Simulation summary

HSE06+D3(BJ) gives CH4N2O (space group P21212) (at 2 GPa) a volume of 7 Å³ per atom. MS1 gives Al2GeSe (space group I-42d) (-2.4% biaxial strain in the (001) plane, other dimensions held) a m$_{e}$* of 0.33 m_0. M05-2X gives Li$_{2}$EuGeS$_{4}$ (space group I$\bar{4}$2m) ((100) plane strained biaxially by -0.75%) a maximum spin magnetic moment on a single atom of 6.869 μ_B. LDA gives Zr$_{6}$GeSb$_{2}$ (space group P$\bar{6}$2m) (ordered, space group P$\bar{6}$2m, 50% unlike pairs) a density of states N(E) averaged over approximately E$_{F}$ ± 0.4 eV of 0.640 states/eV per atom. PBEsol predicts that ordered In$_{0.75}$Ga$_{0.25}$As$_{0.5}$Sb$_{0.5}$ (space group Amm2) ((010) plane strained biaxially by +2%) has a volume of 31 Å³ per atom. PET-OMat-S (machine-learned potential) predicts that Hg3MgSe2Te2 (space group R3m) has a min. optical phonon freq. at Γ (imag. as negative) of 17.01 cm^-1. PET-OMat-S (machine-learned potential) gives ordered Sn$_{0.5}$Ge$_{0.5}$Se$_{0.25}$S$_{0.25}$Te$_{0.5}$ (space group Pm) (at a pressure of 3 GPa) a volume of 26 Å³ per atom. MS1 predicts that LaSF (space group P63/mmc) has a volume of 20 Å³ per atom. Measurements on LaSF (P4/nmm) find a volume of 18.96 Å³/atom (diffraction). LDA predicts that VFeCoNi (space group Pmmm) (remark: doubtful) has an E$_{MAE}$ (easy axis > 0) of -0.002 meV/atom and a uniaxial magnetocrystalline anisotropy constant K$_{u}$ (positive for easy axis) of -0.037 MJ/m³. HSE06 predicts that Ag$_{2}$NiGeSe$_{4}$ (space group I$\bar{4}$) (opposite spins on successive (110) layers) (remark: doubtful) has a net spin moment of 0.0 Bohr magnetons per atom. GW (G0W0 from PBE) gives alpha-lithium nitride ((0001) plane strained biaxially by +1.2%) a calculated lowest direct band-gap energy E$_{dir}$ of 1.946 eV. rVV10 predicts that C3I3Sb3 (space group R-3c) (at 3 GPa) has a volume of 29 Å³ per atom. SG4 gives CsY2TlSe4 (space group P-6m2) a heat of formation of -1.5 eV per atom. rev-vdW-DF2 gives SnSSe (space group P2) (remark: doubtful: it relaxed to a cell whose proportions differ from the given one's by over 8%) a shear modulus (VRH average) of 9.99 GPa, a Hill Young's modulus E$_{H}$ of 26.25 GPa and a Poisson's ratio (Hill) of 0.314. PET-OMat-S (machine-learned potential) gives ordered Cs$_{0.5}$Rb$_{0.5}$HgSb$_{0.5}$P$_{0.5}$ (space group P$\bar{3}$m1) a volume of 37 Å³ per atom. PBEsol gives BaSc$_{2}$Se$_{4}$O$_{12}$ (space group P$\bar{1}$) a heat of formation of -1.9 eV per atom. r²SCAN gives LaCrO4 (space group I41/a) a net spin moment of 0.2 Bohr magnetons per atom. HSE06+D3(BJ) gives C$_{4}$H$_{4}$GaI$_{3}$N$_{2}$ (space group P$\bar{1}$) (at a pressure of 2 GPa) a calculated band-gap energy of 3.1 eV. PBEsol predicts that BeSn$_{2}$ZnTe$_{4}$ (space group C2/m) (ε$_{biax}$ = -3% in the (001) plane, all other strains zero) (remark: doubtful) has an energy difference ΔE with respect to the unstrained lattice of 18.33 meV/atom. vdW-DF-cx predicts that WZnAl$_{2}$ (space group I4/mmm) has a volume of 15 Å³ per atom. r²SCAN gives ZnTaNi2 (space group P4/mmm) (on the lattice of MgTaNi2) a density of states N(E) averaged over approximately E$_{F}$ ± 0.2 eV of 0.701 states/eV per atom and an average band velocity magnitude at E$_{F}$ of 3.583 10⁵ m/s. HSE06 predicts that Sr$_{2}$BiI (space group R$\bar{3}$m) has a calculated lowest direct band-gap energy E$_{dir}$ of 1.603 eV and a harmonic mean of the directional hole effective masses of 0.416 m_0. PBEsol predicts that LaZnP (space group P63/mmc) (remark: doubtful) has a density of states N(E) averaged over approximately E$_{F}$ ± 0.2 eV of 0.245 states/eV per atom. PBEsol predicts that K$_{6}$H$_{2}$ClF$_{3}$ (space group Cm) has a volume of 22 Å³ per atom.